Computed values

HSE06 gives Mn4PbSc4Si3 (I4mm, No. 107) (collinear AFM, moments changing sign from one (101) plane to the next) a computed band-gap energy of 0.00 eV.
GGA-PBEsol predicts that CdHgS4Tl4 (P2/m, No. 10) has a heat of formation of -0.24 eV atom⁻¹.
SevenNet-l3i5 (machine-learned potential) gives Sc2SnTe4 (R-3m, No. 166) (remark: doubtful: it includes the strain energy of another functional's geometry) an energy relative to the I-4m2 phase of 447.9 meV/atom.
GGA-PBEsol predicts that Al3NiRu (Cmcm, No. 63) has a computed band-gap energy of 0.00 eV.
LDA predicts that Bi2KNbO6 (R3, No. 146) has a me* of 1.35 mₑ.
r²SCAN gives β-Sn (I41/amd) a density of states within about 0.2 eV of the Fermi energy of 0.442 states/eV per atom, a mean carrier speed at the Fermi energy of 13.26 10⁵ m/s and an energy difference ΔE relative to the diamond-type (A4) structure of 125.9 meV/atom.
HSE06 predicts that LaNaO6Ti2 (P4/mmm, No. 123) (in the NaLaZr2O6 lattice) has a computed band-gap energy of 2.85 eV.
HSE06 predicts that CIn2N2O2 (P63/mmc, No. 194) (remark: doubtful: it includes the strain energy of another functional's geometry) has a heat of formation of -0.70 eV atom⁻¹.
rVV10 gives L12 GeNi3 a volume of 11.7 Å³ per atom.
HSE06 gives CoInMn2N (P4/mmm, No. 123) ((001) in-plane biaxial strain of +2%, no out-of-plane cell relaxation) a largest on-site spin moment of 3.478 Bohr magnetons.
SG4 gives CuAgSi4P6 (Cm) a computed band-gap energy of 0.00 eV.
HSE06 gives monoclinic Cu2GeS3 ((100) in-plane biaxial strain of -3%, no out-of-plane cell relaxation) a computed band-gap energy of 1.70 eV. In the lab, unstrained Cu2GeS3 (Cc) shows a band gap of 1.65 eV (powder, 295 K, quantum-efficiency edge).
HSE06 predicts that LaLi2S4Y (I-4m2, No. 119) (in the Li2YLuS4 lattice) has a computed band-gap energy of 2.75 eV.
HSE06 gives GeO4Pb2 (I4/mmm, No. 139) a heat of formation of -1.26 eV atom⁻¹.
OFR2 predicts that AlCaInSe4 (I-4, No. 82) (biaxial ε∥ = -1%, (100) plane) has an E_strain of 1.066 meV/atom and a mean in-plane stress σ∥ (positive = tensile) of -0.508 GPa.
HSE06+D3 gives CCl2F2 (Fdd2) (at 4 GPa) a computed band-gap energy of 7.48 eV.
GGA-PBEsol gives AgF6RuTl (F-43m, No. 216) a total magnetic moment per atom of 0.22 Bohr magnetons per atom.
MACE-MPA-0 (machine-learned potential) predicts that SrCaPb2Te4 (Imma) has a heat of formation of -1.06 eV atom⁻¹.
vdW-DF-cx gives ordered Nb0.5Ta0.5 (Cmmm, No. 65) (in the NbMo lattice) a computed band-gap energy of 0.00 eV.
GGA-PBEsol predicts that CaMgSTe (Amm2, No. 38) has a heat of formation of -1.37 eV atom⁻¹.
GGA-PBEsol gives InNaO2 (R-3m, No. 166) a volume of 12.5 Å³ per atom.
r²SCAN predicts that HfN4TiV2 (Pmm2, No. 25) (+1.6% strain along [001], no Poisson relaxation) has a density of states within about 0.2 eV of the Fermi energy of 0.594 states/eV per atom, an E_strain of 3.587 meV/atom and a stress along the uniaxial loading direction (positive for tension) of 7.379 GPa.
HSE06+D3 predicts that C2N4O4Te3 (C2/c) (-2.4% uniaxial strain along [010]) has a volume of 18.5 Å³ per atom.
PET-OMat-S (machine-learned potential) gives NbW4 (I4/m, No. 87) a minimum optical phonon frequency ω_min at the Γ point (imaginary modes negative) of 139.1 cm^-1.
AFQMC predicts that BrCN (P4/nmm, No. 129) has a cohesive energy of 4.104 eV atom⁻¹.
GGA-PBEsol predicts that CaCuO2 (P21/m) (at 4 GPa) has a density of states within about 0.2 eV of the Fermi energy of 0.247 states/eV per atom.
GGA-PBEsol gives Cd3Hg5Se4Te4 (R3m, No. 160) a volume of 31.6 Å³ per atom.
r2SCAN+D3(BJ) gives Hf2S2Se4V (Cm, No. 8) (biaxial ε∥ = -1%, (001) plane) a lattice constant a of 18.50 Å, a cell parameter along the b axis of 3.573 Å, a c lattice constant of 6.081 Å, a ρ_calc of 6.509 g/cm³, a nearest-neighbor distance averaged over all atoms of 2.525 Å and a shortest Se–neighbor distance in the first coordination shell of 2.530 Å.
BEEF-vdW gives Co2LiSi (Fm-3m, No. 225) a density of states within about 0.2 eV of the Fermi energy of 0.525 states/eV per atom, a mean carrier speed at the Fermi energy of 4.139 10⁵ m/s, a Voigt–Reuss–Hill shear modulus of 117.2 GPa, a polycrystalline Young's modulus (Hill) of 286.9 GPa, a second-order elastic constant C11 of 309.7 GPa and a second-order elastic constant C12 of 104.6 GPa.
r²SCAN gives full-Heusler Co2MnSn (biaxial ε∥ = +0.5%, (111) plane) a total magnetic moment per atom of 1.31 Bohr magnetons per atom. In experiments on unstrained Co2MnSn (Fm-3m), the saturation moment per atom is 1.27 μB.
r²SCAN predicts that CsPZn (P-6m2, No. 187) (-1.6% strain applied along the [1-100] axis) has a computed minimum direct band gap of 1.109 eV.
GGA-PBEsol predicts that FeNi2Te4 (C2/m, No. 12) (biaxial ε∥ = +0.5%, (100) plane) has a total magnetic moment per atom of 0.07 Bohr magnetons per atom.